DFT results

Q: What does HSE06@PBE give for AlBP2 (No. 160)?
A: The calculated VBM–CBM gap is 1.31 eV.

Q: What does r²SCAN give for a freestanding sheet of 3R-molybdenum(IV) selenide (layer count 2)?
A: The calculated VBM–CBM gap is 1.23 eV.
Experiment gives MoSe2 (R3m) an optical gap of 1.54 eV (nanostructure, 1 layer, photoluminescence).

Task: estimate the HSEsol result for Mg3STe2 (No. 12).
Answer: calculated VBM–CBM gap 1.09 eV

Q: What does r²SCAN give for the (110) surface of zinc-blende ZnS (F-43m) (5.7 Å film)?
A: The calculated VBM–CBM gap is 2.86 eV.
In experiments on ZnS (sphalerite, F-43m), the band gap is 3.8 eV (p-type).

Task: estimate the HSE06@PBE result for Si2GeO6 (No. 5).
Answer: calculated VBM–CBM gap 6.47 eV

Task: estimate the HSE result for SnPt3S8 (No. 164).
Answer: calculated VBM–CBM gap 0.84 eV

Q: What does r²SCAN give for a freestanding sheet of SnPtS4?
A: The calculated VBM–CBM gap is 1.49 eV.

Q: What does GGA-PBEsol give for a (100)-oriented surface of Cd5S2Se2Te (No. 119) (film thickness 6.5 Å)?
A: The calculated VBM–CBM gap is 1.14 eV.

Task: estimate the GGA-PBE result for a (110)-oriented surface of Tl2WCl6 (No. 225) (film thickness 10.7 Å).
Answer: calculated VBM–CBM gap 0.00 eV

Task: estimate the r2SCAN+D3(BJ) result for the (101) surface of ZrO2 (P42/nmc) (14.7 Å film).
Answer: calculated VBM–CBM gap 4.17 eV
In experiments on bulk ZrO2 (tetragonal, P42/nmc), the band gap is 5.8 eV.

Task: estimate the HSE06@PBE result for BAl2As2Sb (No. 44).
Answer: calculated VBM–CBM gap 1.43 eV

Q: What does optB86b-vdW give for Ge2STe (No. 8)?
A: The calculated VBM–CBM gap is 0.47 eV.

Q: What does PBEsol+D3(BJ) give for In3Al3S2Se4 (No. 8)?
A: The calculated VBM–CBM gap is 1.03 eV.

Q: What does B3LYP give for GeSeS (No. 46)?
A: The calculated VBM–CBM gap is 2.48 eV.

Q: What does HSE06@PBE give for Sn3S2Se4 (No. 8)?
A: The calculated VBM–CBM gap is 1.18 eV.

Task: estimate the HSEsol result for a (11-20)-oriented surface of manganese monotelluride (MnTe) (No. 194) (film thickness 8.3 Å) (remark: not the ground state).
Answer: calculated VBM–CBM gap 0.00 eV
In the lab, MnTe (P63/mmc) shows a band gap of 1.3 eV (roughly, an indirect gap, at liquid-helium temperature, on a bulk sample).

Q: What does revPBE+D3(BJ) give for a (100)-oriented surface of In2BAlN4 (No. 82) (film thickness 4.6 Å)?
A: The calculated VBM–CBM gap is 0.00 eV.

Q: What does rSCAN give for a freestanding sheet of GeSb2Se2Te2 (No. 160) (layer count 2) (remark: doubtful: the gap is so narrow that the bands may be crossed or inverted)?
A: The calculated VBM–CBM gap is 0.09 eV.

Task: estimate the GGA-PBEsol result for a (100)-oriented surface of HFeSe2 (No. 62) (film thickness 6.0 Å) (remark: doubtful).
Answer: calculated VBM–CBM gap 0.00 eV

Task: estimate the rev-vdW-DF2 result for Sb3Al3P2As4 (No. 8).
Answer: calculated VBM–CBM gap 0.24 eV

Q: What does GGA-PBE give for a (311)-oriented surface of nickel diarsenide (NiAs2) (No. 225) (film thickness 8.8 Å)?
A: The calculated VBM–CBM gap is 0.00 eV.
In experiments on bulk NiAs2 (β, rammelsbergite, marcasite type, Pnnm), the band gap is 0.05 eV (ceramic, approximate thermal gap from 400-500 K data, sintered sample, resistivity versus temperature).

Task: estimate the HSE06@PBE result for a freestanding sheet of boron nitride (BN) (No. 42) (layer count 2).
Answer: calculated VBM–CBM gap 5.44 eV
As measured, BN (hexagonal, P63/mmc) has a band gap of 5.9 eV (monolayer, 298 K, approximate value).

Q: What does r2SCANh give for silicon(IV) oxide (SiO2) (No. 182)?
A: The calculated VBM–CBM gap is 6.89 eV.
Experiment gives SiO2 (amorphous) a band gap of 8.9 eV (approximate).

Task: estimate the r²SCAN result for cubic molybdic anhydride.
Answer: calculated VBM–CBM gap 0.19 eV
Experiment gives MoO3 (α, orthorhombic) a band gap of 3.0 eV (bulk, approximate value).